First-principles data

AlGa2PAs2 (No. 156), Si(Al) (next to 1 As and 3 P), 1-in-8 replacement
functional: DFT (LDA)
remark: doubtful: the k-mesh, or the interpolation on it, may be too coarse
calculated largest gap near EF: 0.443 eV

SnC2O4 (No. 15), P(C), 1-in-12 replacement
functional: rVV10
calculated largest gap near EF: 0.891 eV
calculated electronic gap between occupied and empty levels: 0.566 eV

Cd5ZnS3Se3 (Pm), neutral Cd vacancy (site 4 of 5), 24-atom cell
functional: AM05
calculated largest gap near EF: 1.174 eV
calculated electronic gap between occupied and empty levels: 0.000 eV

Ba2Sc2O5 (P4/mmm)
functional: DSH
calculated largest gap near EF: 4.081 eV
calculated electronic gap between occupied and empty levels: 4.081 eV

SrZrGeO5 (C2/c), Bi substituting for Zr, 1 in 4
functional: DD-r2SCANH
calculated largest gap near EF: 2.601 eV
calculated electronic gap between occupied and empty levels: 2.451 eV
net spin magnetization integrated over the cell: 1 μ_B
maximum spin magnetic moment on a single atom: 0.236 μ_B

Zn3Cd4Se2Te5 (No. 160), neutral V(Zn) (site 1 of 3), cell size N_atoms = 42
functional: DFT-HSE06
remark: doubtful
calculated largest gap near EF: 0.824 eV

PdNa2H4 (No. 139), Fe(Pd), 1-in-4 replacement
functional: MS0
remark: doubtful: the run may have ended in a false, metastable or unconverged electronic or spin state
calculated largest gap near EF: 1.222 eV
calculated electronic gap between occupied and empty levels: 0.000 eV

TaHfS3Se, atomically thin sheet
functional: r2SCAN+rVV10
calculated largest gap near EF: 0.334 eV
calculated electronic gap between occupied and empty levels: 0.000 eV

HfZn2O4 (No. 74)
functional: GW (G₀W₀@PBE)
calculated largest gap near EF: 3.701 eV
calculated electronic gap between occupied and empty levels: 3.701 eV

K2ZnO2 (Ibam), Rb substituting for K, 1 in 12
functional: rev-vdW-DF2
calculated largest gap near EF: 2.090 eV
calculated electronic gap between occupied and empty levels: 2.090 eV

tugtupite (AlBeNa4Si4O12Cl)
functional: optB86b-vdW
calculated largest gap near EF: 4.713 eV
calculated electronic gap between occupied and empty levels: 4.713 eV

InGaAl3Sb5 (P1)
functional: DFT-r2SCAN
calculated largest gap near EF: 1.052 eV
calculated electronic gap between occupied and empty levels: 1.052 eV

NbTaK2O6 (No. 107), Hf(Nb), 1-in-4 replacement
functional: DFT-r2SCAN
remark: doubtful: the moment doesn't fit the electron count, so bands are partly filled on this k-mesh
calculated largest gap near EF: 2.155 eV
calculated electronic gap between occupied and empty levels: 0.000 eV
expt.: undoped KTa0.5Nb0.5O3 (alloy): band gap 3.6 eV

rhombohedral TaBiBa2O6, Na(Bi), 1-in-4 replacement
functional: MS0
calculated largest gap near EF: 2.558 eV
calculated electronic gap between occupied and empty levels: 0.000 eV
expt.: TaBiBa2O6 (R-3): band gap 3.2 eV (film, 40 nm, optical absorption)

MgLi2Br4 (No. 65), Bi(Mg), 1-in-8 replacement
functional: DD-RSH-CAM
calculated largest gap near EF: 3.221 eV
calculated electronic gap between occupied and empty levels: 2.676 eV
net spin magnetization integrated over the cell: 1 μ_B

SnHgCu2S4 (No. 121), P(Hg), 1-in-4 replacement
functional: r2SCAN+rVV10
calculated largest gap near EF: 0.392 eV
calculated electronic gap between occupied and empty levels: 0.000 eV
expt.: undoped SnHgCu2S4 (I-42m): band gap 0.9 eV (powder, diffuse reflectance)

K2Li2ZrTe4 (C222)
functional: DFT-HSE06
calculated largest gap near EF: 2.289 eV
calculated electronic gap between occupied and empty levels: 2.289 eV

RbCs3S2 (No. 115), Se(S), 1-in-16 replacement
functional: DFT-PBEsol
calculated largest gap near EF: 1.920 eV
calculated electronic gap between occupied and empty levels: 1.920 eV

AlAgMg2S4 (No. 121)
functional: DFT-HSE06
calculated largest gap near EF: 3.523 eV
calculated electronic gap between occupied and empty levels: 3.523 eV

Mg3BN3 (No. 123), Sn(B), 1-in-4 replacement
functional: DFT-HSE06
calculated largest gap near EF: 0.457 eV
calculated electronic gap between occupied and empty levels: 0.068 eV
net spin magnetization integrated over the cell: 1 μ_B
maximum spin magnetic moment on a single atom: 0.159 μ_B

cubic Sc2O3 (Ia-3)
functional: M05
calculated largest gap near EF: 6.648 eV
calculated electronic gap between occupied and empty levels: 6.648 eV
expt.: band gap 6.0 eV (cubic)

Hg2Zn3Se4Te (R3m)
functional: r2SCAN50
calculated largest gap near EF: 2.881 eV
calculated electronic gap between occupied and empty levels: 2.881 eV

Al2InSc2N5 (No. 44)
functional: r2SCAN+D3(BJ)
calculated largest gap near EF: 1.795 eV
calculated electronic gap between occupied and empty levels: 1.795 eV

Zn2CdS3 (No. 8), Ag(Cd) (site 2 of 2), 1-in-6 replacement
functional: DFT-HSE06
calculated largest gap near EF: 2.074 eV
calculated electronic gap between occupied and empty levels: 0.244 eV
maximum spin magnetic moment on a single atom: 0.193 μ_B